Computed values

PET-MAD-S 1.6+D3(BJ) (machine-learned potential) gives Bi2 Sb4 Se2 Te7 (Cm) (biaxially strained by +1.5% in the (100) plane) an average volume per atom of 33 Å³ per atom.

GGA-PBE gives the Ti-Zn compound TiZn2 (P63/mmc) (uniaxially strained by -1.5% along [11-20]) an average volume per atom of 15 Å³ per atom. Measurements on unstrained TiZn2 (P63/mmc) find a volume of 15.19 Å³/atom (diffraction).

GGA-PBE predicts that Al3 As2 P1 (I-4m2) (uniaxially strained by +1.2% along [001]) has an average volume per atom of 23 Å³ per atom.

GGA-PBEsol gives the Mn-Fe-Pt-Ni compound Mn2Fe2PtNi3 (Amm2) (uniaxially strained by +1% along [100]) an average volume per atom of 12 Å³ per atom.